Simulation summary

Calculations on Y-site vanadium in PtYSb (space group F-43m) (25% V) with HSE (remark: doubtful: the step to a band edge, which was taken from another method's bands, may not hold here) yield a calculated maximum bandgap in the neighbourhood of the Fermi energy of 0.501 eV and a calculated gap between the highest occupied and lowest unoccupied levels of 0.501 eV. Experiment gives undoped PtYSb (F-43m) a band gap of 0.16 eV (high-temperature resistivity).

Calculations on CSi2N4 (space group P21/m) with SevenNet-0+D3(BJ) (machine-learned potential) yield a cell volume per atom of 9 Å³/atom.

With GGA-PBE, we obtain for Nb3Ta3C5N (space group C2) a density of states N(E) averaged over approximately E_F ± 0.4 eV of 0.504 states/eV per atom.

With AM05, we obtain for ZnTa2Si (space group Pmmm) a cell volume per atom of 15 Å³/atom.

With EAM (force field), we obtain for Mg2Ag5 (space group C2/m) a cell volume per atom of 18 Å³/atom.

With rev-vdW-DF2, we obtain for a 2D slab of GeSb2STe3 (space group R3m) (1 layer) (remark: doubtful) an IP of 5.4 eV.

With DFT-LDA, we obtain for AlSc3N4 (space group Pm-3m) a cell volume per atom of 10 Å³/atom.

With PBE0@PBE, we obtain for a 2D slab of Ga5In3Se8 a calculated bandgap energy of 3.3 eV.

With rev-vdW-DF2, we obtain for neutral Se_Te in CrSeTe (space group P3m1) (27-atom cell, from the pure elements) a formation energy E_f of -0.4 eV.

With DFT-LDA, we obtain for Sb_Ir in IrWO4 (space group I4_1md) (25% Sb) a density of states N(E) averaged over approximately E_F ± 0.4 eV of 0.452 states/eV per atom.

With DFT-LDA, we obtain for Pt2SSe3 (space group P3m1) a density of states N(E) averaged over approximately E_F ± 0.4 eV of 0.251 states/eV per atom.

With optB88-vdW, we obtain for Y4Sb2S3 (space group P-6m2) (remark: doubtful: differences from other cells or methods may come from unequal k-meshes, smearings or other settings) a G_Hill of 31.62 GPa, a Young's modulus E in the Hill approximation of 81.37 GPa, an elastic modulus C11 of 101.0 GPa, an elastic modulus C12 of 52.11 GPa, an elastic modulus C13 of 37.39 GPa and an elastic modulus C33 of 116.5 GPa.

Calculations on a (10-10) thin film of AlSc2N3 (about 8 Å thick ({211} on the underlying cubic axes), with Ga for the outermost Sc) with r2SCAN+rVV10 yield a calculated bandgap energy of 0.2 eV.

Calculations on the rock-salt MgO(110) surface (7.5 Å film) with GGA-PBE yield an IP of 4.6 eV. When MgO (Fm-3m) is measured, the ionisation energy is 9.1 eV (UPS).

With PET-OMat-S (machine-learned potential), we obtain for Sn_Cd (site 2 of 2) in ZnCdO2 (space group P3m1) (1 in 8) a substitution energy E_sub of -0.6 eV.

Calculations on TiBr2Cl2 (space group P2) with PET-MAD-S 1.6+D3(BJ) (machine-learned potential) yield a cell volume per atom of 27 Å³/atom.